Simulation summary

With PBE, we obtain for CeOTe in F-43m, cubic a computed minimum direct energy gap of 0.786 eV. With LDA, we obtain for LaSbIn2O6 in P-3m1 (at 3 GPa) a computed minimum direct energy gap of 2.320 eV. Calculations on cubic GeTe with r2SCAN+rVV10 (remark: doubtful: the gap is so narrow that the bands may be crossed or inverted) yield a computed minimum direct energy gap of 0.108 eV. Measurements on WMoS2Se2 (alloy, P63/mmc) find an optical gap of 1.74 eV (nanostructure, UV-Vis absorbance). With r2SCAN+rVV10, we obtain for WMoS2Se2 in Pm (+3% biaxial strain in the (001) plane, other dimensions held) a computed minimum direct energy gap of 0.984 eV.